formula  symmetry  case  experiment  functional  V/N [A^3/atom]
AuCuLi4Sb2  R3m, #160  +1% isotropic strain within the (0001) plane  -  PET-OMat-S (machine-learned potential)  17.2
epsilon-FeSi-type nickel monosilicide  -  -1.6% isotropic strain within the (001) plane  unstrained NiSi (Pnma): volume = 12.09 Å³/atom (diffraction)  PET-MAD-S 1.6 (machine-learned potential)  11.2
Cu7Mn2P3  P-3c1, #165  -  -  DFT-PBE  12.7
BaPbZr2O6  Pmm2  -  -  DFT-PBEsol  14.5
ordered MgS0.5Se0.5  R3m, #160  -  -  PBE+D3  24.7
Ag3Sb  Pmm2  +0.5% biaxial strain in the (001) plane  unstrained Ag3Sb (Pmm2): volume = 18.69 Å³/atom (diffraction)  DFT-r2SCAN  19.8
SrZn2Ge2  I4/mmm  +2% biaxial strain in the (001) plane  -  SevenNet-0 (machine-learned potential)  21.4
Al3Ga2InN6  P3m1, #156  -  -  DFT-PBE  11.9
Cu2IrNi  P3m1, #156  -  -  DFT-PBE  12.7
CLi4O6Si  C2, #5  -  -  MACE-MPA-0 (machine-learned potential)  10.6
mohite (dicopper tin trisulfide)  -  -  volume = 20.06 Å³/atom (293 K, diffraction)  MACE-MPA-0 (machine-learned potential)  20.4
AsNY2  P3m1, #156  -  -  DFT-PBE  24.9